Compound & Symmetry & System & observed & Method & Remark & Result \\
\hline
(100)-oriented Pt5Cu surface & C2/m, #12 & 5.8 Å slab & - & GGA-PBEsol & - & theoretical band gap 0.00 eV \\
Ag7Al & I4/mmm, #139 & - & - & EAM (force field) & - & lowest optical phonon at the zone centre (negative if imaginary) 76.19 cm⁻¹ \\
Hg5Zn3Te8 & P1, #1 & Zn-site Cd (CdZn) (site 2 of 3), 1 out of 6 & - & HSE06 & doubtful: it includes the strain energy of another functional's geometry & substitution energy 0.00 eV \\
ZnHfN2 & P3m1, #156 & - & - & HSE12 & - & theoretical smallest direct gap 4.104 eV \\
PdAg3 & P63/mmc, #194 & Ag-site Zn (ZnAg), 1 out of 18 & - & GGA-PBEsol & - & substitution energy -0.62 eV \\
AuIn2 & I4/mcm, #140 & - & AuIn2 (Fm-3m): volume 22.91 Å³/atom (diffraction) & HSE03 & - & volume 22.4 Å³ per atom \\
Sr2CaCu2 & P4/mbm, #127 & Ca-site Cd (CdCa), 1 out of 6 & - & r2SCAN+SOC & doubtful: it includes the strain energy of another functional's geometry & substitution energy -0.35 eV \\
(10-10)-oriented Ba2Rh surface & P-3m1, #164 & 15.4 Å slab & - & GGA-PBEsol & - & work function 2.03 eV \\
GaB2P3 & Imm2, #44 & - & - & SevenNet-l3i5 (machine-learned potential) & - & lowest optical phonon at the zone centre (negative if imaginary) 139.2 cm⁻¹ \\
MgPt6Bi & P4/mmm & neutral Pt vacancy (next to 4 Mg and 8 Pt), 32-atom cell & - & r²SCAN & - & density of states within about 0.4 eV of the Fermi level 0.492 states/eV per atom \\
Mn2Co2SiGe & P-6m2, #187 & - & - & GGA-PBEsol & - & volume 11.4 Å³ per atom \\
MnIr7 & I4/mmm, #139 & Mn-site Mo (MoMn), 1 out of 4 & - & r²SCAN & - & substitution energy -0.39 eV \\
PdIn & C2/m & (100) surface, 12.2 Å film & - & HISS & - & density of states within about 0.2 eV of the Fermi level 0.365 states/eV per atom \\
(100)-oriented Cs2TiBr5I surface & I4mm, #107 & 11.5 Å slab & - & LDA & - & electron affinity 5.07 eV \\
CaMg4Ag2 & P42/mnm & - & - & optPBE-vdW & - & density of states within about 0.4 eV of the Fermi level 0.420 states/eV per atom \\
Sc2CuS & - & (110) film, about 10 Å thick (on the ordered crystal's own axes), with Y for the outermost Sc & - & GGA-PBEsol & - & density of states within about 0.2 eV of the Fermi level 0.779 states/eV per atom \\
CrP2 & - & (100) film, about 7 Å thick & - & HSE06 & - & work function 4.62 eV \\
HfTaS2Se2 & - & V substituting for Hf in a sheet, 1 in 6 & - & r2SCAN+rVV10 & - & net spin moment of the cell 1.07 μB; largest spin moment on one atom 2.056 μB \\
TlCdInBr6 & P312 & (11-20) surface, 7.0 Å film & - & SG4 & - & theoretical smallest direct gap 2.981 eV \\
cubic AlSb & - & Al-site vanadium, 1 out of 16 & - & r²SCAN & - & substitution energy 1.24 eV \\
Mo5Ag2 & I4/mmm, #139 & neutral Mo antisite on the Ag site (MoAg), 35-atom supercell, Ag-rich conditions & - & AM05 & doubtful: it includes the strain energy of another functional's geometry & formation energy -0.99 eV \\
Mg3WN4 & Pmn21, #31 & W-site vanadium, 1 out of 4 & - & r²SCAN & - & lattice constant a 6.728 Å; lattice constant b 5.818 Å; lattice constant c 5.203 Å; mean distance from the doped site to its 4 nearest neighbours 1.810 Å; change in volume per atom -0.890 % \\
Ba2SeH2 & P-3m1, #164 & - & - & r2SCANh & - & theoretical widest gap near the Fermi level 2.896 eV; theoretical gap between filled and empty levels 2.896 eV \\
Ir21Al2Cd & Immm, #71 & - & - & HSE06 & - & theoretical band gap 0.00 eV \\
YHBrI & R3m, #160 & sheet, 3 layers thick & - & HSEsol & - & theoretical band gap 3.87 eV \\
CrSb3Se6S2 & C2/m, #12 & - & - & rev-vdW-DF2 & - & density of states within about 0.4 eV of the Fermi level 0.340 states/eV per atom; spin polarisation near the Fermi level -0.36 %; largest spin moment on one atom 2.289 μB; energy of mixing from CrSb3S8 and CrSb3Se8 in the R-3m structure 1.890 meV/atom \\
MgAc2O4 & I4/mmm & (100) surface, 5.9 Å film & - & HISS & - & ionization energy 4.55 eV \\
Ta6Nb & C2/m & - & - & SevenNet-l3i5 (machine-learned potential) & without LO-TO splitting & highest zone-center phonon 170 cm⁻¹ \\
PtPd14Bi & Amm2, #38 & - & - & r2SCAN+rVV10+SOC & - & density of states within about 0.4 eV of the Fermi level 1.418 states/eV per atom \\
CaInCl3 & Cmcm, #63 & In-site Hg (HgIn), 1 out of 6 & - & HSE06 & - & theoretical widest gap near the Fermi level 2.734 eV; theoretical gap between filled and empty levels 1.205 eV; net spin moment of the cell 1 μB; largest spin moment on one atom 0.500 μB \\
Cs4Au2AsP & Amm2 & - & - & TASK & - & hole mass (harmonic mean over directions) 1.130 m_e \\
HgTe & F-43m, #216 & Hg-site Sb (SbHg), doped with 25% antimony & - & r²SCAN & doubtful & refractive index at 193 nm 1.444 \\